Q: What does DFT (PBEsol) give for rhombohedral Cr2Ti2C3N (R-3m) (remark: without LO-TO splitting)?
A: The highest Γ-point phonon frequency is 715 cm-1.

Q: What does DFT (PBEsol) give for hexagonal GaRhZr (P-62m)?
A: The calculated bandgap is 0.00 eV.

Q: What does DFT (PBEsol) give for monoclinic TaTl2Cl2Br4 (C2/m)?
A: The volume per atom is 28.6 Å3/atom.

Task: estimate the DFT (r2SCAN) result for tetragonal NbFeSr2O6 (I4/m) (remark: not the ground state).
Answer: cell parameter a 5.592 angstrom, c 8.008 angstrom, crystallographic density Dx 5.569 g cm⁻³ and average nearest-neighbor distance 2.114 angstrom
In the lab, NbFeSr2O6 (I4/m) shows a = 5.608, c = 7.966 Å (X-ray and electron diffraction).

Task: estimate the DFT (PBEsol) result for HfZr2Pd4As4 (Pm) (+1.5% uniaxial strain along [001]) (remark: doubtful: the average over energy may be far from the value at the Fermi level itself, and can even change the other way).
Answer: density of states within about 0.4 eV of the Fermi energy 0.254 states/eV per atom

Task: estimate the DFT (r2SCAN) result for YAuOSe (Cmme).
Answer: electron effective mass m* 0.75 m₀

Task: estimate the PET-OMAD-S (machine-learned potential) result for rhombohedral Al3Ga4P4As3 (R3m).
Answer: volume per atom 21.3 Å3/atom

Task: estimate the DFT (LDA) result for tetragonal BiOBr (P4/nmm) (-4.5% biaxial strain in the (001) plane).
Answer: strong-absorption onset (α = 10 μm⁻¹) 3.596 eV, spectral reflectance at 589 nm 22.96 %, n at 589 nm 2.840, k (589 nm) 0.000, n at 193 nm 1.804 and k (193 nm) 2.180
When BiOBr (layered BiOBr, P4/nmm) is measured, the refractive index is 2.2 (nanostructure, at 1550 nm, in the basal plane, spectral ellipsometry).